| Formula | Symmetry | experiment | Functional | Volume [Å³ per atom] |
|---|---|---|---|---|
| 9R Cu | - | Cu (Fm-3m): volume 11.81 Å³/atom (diffraction) | r2SCAN+D3(BJ) | 11.2 |
| indium niobium oxide (InNbO$_4$) | F-43m, No. 216 | InNbO4 (P2/c): volume 11.96 Å³/atom (diffraction) | r2SCAN+D3(BJ) | 29.3 |